First-principles data

| compound | space group | experiment | theory | volume [Å³/atom] |
|---|---|---|---|---|
| AlCr12Rh7O48 | R3 | - | r²SCAN+U | 14.5 |
| ZnGa2GeN4 | P-42m | - | r²SCAN | 11.3 |
| Ni3Sb | Pmmn | volume 13.02 Å³/atom (diffraction) | r²SCAN | 12.5 |
| ScBN2 | R-3m | - | HSE06 | 11.7 |
| TiO2 | C2/m | TiO2 (P42/mnm): volume 10.39 Å³/atom (diffraction) | r²SCAN | 12.6 |
| ordered BeSe0.5S0.5 | R3m | - | HSE06 | 15.6 |
| CuMnPt2O7 | P-1 | - | r²SCAN+U | 10.4 |
| orthorhombic perovskite PrRhO3 | - | volume 12.13 Å³/atom (294 K, diffraction) | r²SCAN+rVV10 | 12.2 |